{"compound": "GeSiO4", "space_group": "Cmmm", "system": "+2.4% biaxial strain in the (001) plane", "method": "GW (G0W0 from LDA)", "computed lowest direct bandgap [eV]": 5.111}
{"compound": "platinum(IV) sulfide", "system": "sheet, +2% biaxial strain in its plane", "method": "GGA-PBEsol", "ionization potential (IP) [eV]": 6.3}
{"compound": "hexagonal ZrLa₂Ba", "space_group": "P6̄m2, hexagonal", "method": "PET-OMat-S (machine-learned potential)", "average volume per atom [A^3/atom]": 36}
{"compound": "Ga4TeSeS2", "space_group": "P3m1", "method": "LDA", "average volume per atom [A^3/atom]": 23}
{"compound": "ScTi3N4", "space_group": "Pm-3m", "method": "GGA-PBEsol", "average volume per atom [A^3/atom]": 10}
{"compound": "cubic TaBe₂", "space_group": "Fd3̄m, cubic", "system": "at 12 GPa", "method": "PW91", "DOS near EF (about ±0.2 eV) [states/eV per atom]": 0.656}
{"compound": "IrTe2", "space_group": "P-3m1", "method": "LDA", "remark": "doubtful: it includes the strain energy of another functional's geometry", "energy relative to the pyrite phase [meV per atom]": 7.840}
{"compound": "cubic TiSnSr₂O₆", "space_group": "Fm3̄m, cubic", "system": "+2.4% uniaxial strain along [110]", "method": "GGA-PBEsol", "ρ [g cm⁻³]": 5.708, "mean nearest-neighbour distance [Å]": 2.126, "shortest Ti–neighbor distance in the first coordination shell [Å]": 1.934, "longest Ti bond length in the first coordination shell [Å]": 1.961, "average lateral strain [%]": -0.594}
{"compound": "trigonal GeSi₅", "space_group": "P3m1, trigonal", "system": "+2.25% biaxial strain in the (0001) plane, other dimensions held", "method": "Tersoff (force field)", "remark": "without LO-TO splitting", "ω_max(Γ) [1/cm]": 501}
{"compound": "Ca2BiNbO6", "space_group": "P4/mmm", "method": "LDA", "remark": "doubtful", "DOS near EF (about ±0.2 eV) [states/eV per atom]": 0.137}
{"compound": "trigonal LiPO₂", "space_group": "P3m1, trigonal", "method": "LDA", "mh* (harmonic average over directions) [m_0]": 0.491}
{"compound": "trigonal MoW₃S₂Se₆", "space_group": "P3m1, trigonal", "system": "+0.8% biaxial strain in the (0001) plane", "method": "CHGNet 0.3.0+D3(BJ) (machine-learned potential)", "strain energy Es [meV per atom]": 2.226, "mean in-plane stress (negative in compression) [GPa]": 2.191}
{"compound": "SiO2", "space_group": "P6222", "system": "-2.25% uniaxial strain along [0001], other dimensions held", "experiment": "unstrained SiO2 (P42/mnm): optical gap = 8.75 eV (single crystal, 290 K, optical absorption threshold)", "method": "r²SCAN", "computed lowest direct bandgap [eV]": 6.419}
{"compound": "cubic PbAgLi₂", "space_group": "F4̄3m, cubic", "method": "PBEsol+D3(BJ)", "DOS near EF (about ±0.2 eV) [states/eV per atom]": 0.249, "average Fermi velocity [10⁵ m/s]": 10.67}
{"compound": "rhombohedral BiSc₃O₆", "space_group": "R3, rhombohedral", "system": "R3 order with 50% unlike pairs", "method": "LAK", "computed band gap Eg [eV]": 3.6}
{"compound": "hexagonal Pb₂KPCl₂", "space_group": "P6̄m2, hexagonal", "method": "GW (G0W0 from LDA)", "computed lowest direct bandgap [eV]": 1.100}
{"compound": "tetragonal Cu₂Mg₃O₄Cl₂", "space_group": "I4/mmm, tetragonal", "system": "at 12 GPa", "method": "GGA-PBEsol", "DOS near EF (about ±0.4 eV) [states/eV per atom]": 0.144}
{"compound": "LiNbO3-type lithium tantalate", "system": "+2.4% biaxial strain in the (0001) plane", "method": "GGA-PBE", "lowest optical-branch frequency at the BZ center (negative for an imaginary mode) [1/cm]": 126.5}
{"compound": "Sn2GeSiO8", "space_group": "Cmmm", "system": "+1.2% uniaxial strain along [001]", "method": "MACE-MPA-0 (machine-learned potential)", "average volume per atom [A^3/atom]": 11}
{"compound": "monoclinic Ge₂Si₃O₁₀", "space_group": "C2, monoclinic", "method": "HSE06@PBE", "computed band gap Eg [eV]": 6.3}
{"compound": "rhombohedral TaBiBa₂O₆", "system": "+1% biaxial strain in the (0001) plane", "method": "PET-MAD-S 1.6 (machine-learned potential)", "strain energy Es [meV per atom]": 2.191, "mean in-plane stress (negative in compression) [GPa]": 2.251}
{"compound": "SrFCl", "space_group": "P4/nmm", "system": "on the lattice of BaFCl", "method": "HSE", "computed lowest direct bandgap [eV]": 6.724}
{"compound": "orthorhombic MoW₂Si₆", "space_group": "C222, orthorhombic", "system": "+2.4% biaxial strain in the (100) plane", "method": "AM05", "average volume per atom [A^3/atom]": 14}
{"compound": "tetragonal MoBaS₄", "space_group": "I4₁/a, tetragonal", "system": "-3% uniaxial strain along [001]", "method": "PET-MAD-S 1.6+D3(BJ) (machine-learned potential)", "average volume per atom [A^3/atom]": 28}
{"compound": "hexagonal Cu₂La", "space_group": "P6/mmm, hexagonal", "method": "GGA-PBEsol", "DOS near EF (about ±0.2 eV) [states/eV per atom]": 0.612}
{"compound": "rhombohedral HgCdSeTe", "space_group": "R3m, rhombohedral", "method": "PBEsol+D3(BJ)", "remark": "doubtful: it includes the strain energy of another functional's geometry", "ΔEf [eV atom⁻¹]": -0.2}
{"compound": "ZrSe2", "space_group": "Fm-3m", "method": "LDA", "remark": "doubtful", "DOS near EF (about ±0.2 eV) [states/eV per atom]": 0.512}
{"compound": "orthorhombic Al₃CuNiCo", "space_group": "Cmcm, orthorhombic", "method": "r²SCAN", "computed band gap Eg [eV]": 0.0}
{"compound": "hexagonal lanthanum(III) oxide", "space_group": "P3̄m1, trigonal", "experiment": "La2O3 (Ia-3): volume = 18.62 Å³/atom (diffraction)", "method": "PET-OMat-S (machine-learned potential)", "average volume per atom [A^3/atom]": 17}
{"compound": "InGaSe2", "space_group": "I222", "method": "HSE", "computed band gap Eg [eV]": 0.5}
{"compound": "InAl2N3", "space_group": "Cmc21", "system": "+2% biaxial strain in the (001) plane", "method": "GLLB-SC", "CBM effective mass [m_0]": 0.28}
{"compound": "trigonal Sn₃Si₇C₂", "space_group": "P3m1, trigonal", "method": "GGA-PBE", "remark": "doubtful: it includes the strain energy of another functional's geometry", "ΔEf [eV atom⁻¹]": 0.8}